compound, symmetry, case, functional, remark, top zone-centre optical mode [cm-1], observed
orthorhombic CrCo5, "Cmmm, #65", -, PET-OMat-S (machine-learned potential), without LO-TO splitting, 239, -
rhombohedral Y2SbTe, "R-3m, #166", -, HSE06, without LO-TO splitting, 181, -
trigonal CsLaSe2O8, "P-3m1, #164", lattice fixed to that of CsLaS2O8, PBEsol, without LO-TO splitting, 961, -
tetragonal KAg2PSe4, "I-42m, #121", -, SevenNet-l3i5 (machine-learned potential), without LO-TO splitting, 372, -
orthorhombic SrAl2O4, "Ama2, #40", -, PBEsol, without LO-TO splitting, 903, -
rhombohedral In2Au3As5, "R3m, #160", -, MACE-MPA-0 (machine-learned potential), without LO-TO splitting, 185, -
tetragonal CuInSiTe4, "I-4, #82", -, SevenNet-0 (machine-learned potential), without LO-TO splitting, 304, -
rhombohedral ZnZrO3, "R-3, #148", lattice fixed to that of ZnTiO3, PBEsol, without LO-TO splitting, 751, -
orthorhombic NbMoSi4C6, "Pmm2, #25", -, r2SCAN, without LO-TO splitting, 868, -
cubic WO2, "Fm-3m, #225", "(001) biaxial strain, ε = +1%", HSE06, without LO-TO splitting, 638, -
orthorhombic SnCl3Br, "Pmn21, #31", -, rVV10, without LO-TO splitting, 357, -
rhombohedral LaNiPtGa, "R3m, #160", -, PBEsol, without LO-TO splitting, 228, -
monoclinic Ca4Mg2BiAsSb2, "Pm, #6", -, r2SCAN, without LO-TO splitting, 296, -
wurtzite CdO, -, "(10-10) biaxial strain, ε = +1.5%", r2SCAN, without LO-TO splitting, 442, "unstrained CdO (rocksalt, Fm-3m): highest zone-centre phonon 262 cm⁻¹ (infrared measurements)"
tetragonal AgZn2InSe4, "I-42m, #121", "-4.5% (001) biaxial strain, out-of-plane dimension fixed", r2SCAN, without LO-TO splitting, 252, -
Cu3InSb2, I4/mmm, -, PET-OMat-S (machine-learned potential), without LO-TO splitting, 188, -
rock-salt TaC, -, +3% [111] uniaxial strain, N12, without LO-TO splitting, 580, -
monoclinic N2S3O2, "C2/c, #15", under 4 GPa pressure, r²SCAN+D3(BJ), without LO-TO splitting, 1206, -
cubic CaGeO3 perovskite, -, -, PBEsol, without LO-TO splitting, 691, -
Ca2HgSSe2, Cmc21, -, PET-MAD-S 1.6 (machine-learned potential), without LO-TO splitting, 281, -
orthorhombic W2RuAg, "Cmmm, #65", -, PBEsol, without LO-TO splitting, 242, -
TaNb3BiN3, Cm, -, PBEsol, without LO-TO splitting, 601, -
orthorhombic CdSnAsSb, "I212121, #24", -, r2SCAN, without LO-TO splitting, 206, -
triclinic ordered SiSbTe0.5Se2.5, "P1, #1", under 1 GPa pressure, rVV10, without LO-TO splitting, 505, -
Mg2Cd2HgSeTe4, Cm, -1% biaxial strain in the (010) plane, HSE06, without LO-TO splitting, 283, -
tetragonal ZnSnSb2, "I-42d, #122", -3% [110] uniaxial strain, PET-MAD-S 1.6+D3(BJ) (machine-learned potential), without LO-TO splitting, 219, -
trigonal Mg2CdZn3Se6, "P3m1, #156", lattice fixed to that of Mg2CdZn3S6, r2SCAN, without LO-TO splitting, 397, -
hexagonal In2CoSn, "P63/mmc, #194", -, MACE-MPA-0 (machine-learned potential), without LO-TO splitting, 142, -
orthorhombic NiCu3, "Pmmm, #47", -, MACE-MPA-0 (machine-learned potential), without LO-TO splitting, 246, -
WMoSe4, Cm, at 6 GPa, r²SCAN+D3(BJ), without LO-TO splitting, 352, -
CaPdAl6, P4/mmm, "-2.4% biaxial strain in the (001) plane, other dimensions held", HSE06, without LO-TO splitting, 439, -
rhombohedral ordered Ba0.5Sr0.5Te, "R-3m, #166", +3% [11-20] uniaxial strain, MACE-MPA-0 (machine-learned potential), without LO-TO splitting, 122, -